First-principles data

Formula  Symmetry  Case  Functional  Volume [Å³/atom]  expt.
Hf2Ge  No. 140  +1.5% biaxial strain in the (100) plane  PET-MAD-S 1.6 (machine-learned potential)  19.5  -
ordered In1.5Ga0.5O3  No. 146  -  MACE-MPA-0 (machine-learned potential)  12.3  -
L10 NiCu  -  -0.8% biaxial strain in the (001) plane  EAM (force field)  11.5  -
EuNi2Ge2  No. 139  -  SevenNet-0 (machine-learned potential)  17.2  -
Ag2AsO3F  C2/c  -4.5% uniaxial strain along [100]  SevenNet-0 (machine-learned potential)  15.3  -
ordered Cd0.25Mg0.75S0.75Te0.25  No. 156  -  PBEsol  25.5  -
ordered PbGe0.5Sn0.5  No. 156  at 3 GPa  PBE  33.7  -
ordered Mg0.4Zn0.6O  No. 44  +2.4% biaxial strain in the (010) plane  MACE-MPA-0 (machine-learned potential)  12.7  -
ZrPtGe  No. 216  -  LDA  18.8  ZrPtGe (Pnma): volume 16.91 Å³/atom (295 K, diffraction)
Y2AsPSe8  I-4m2  -  PBEsol  27.7  -
ZrSi3C4  No. 6  at 3 GPa  PET-MAD-S 1.6 (machine-learned potential)  12.6  -
wurtzite InN  P63mc  -  PBE  16.3  volume 15.39 Å³/atom (diffraction)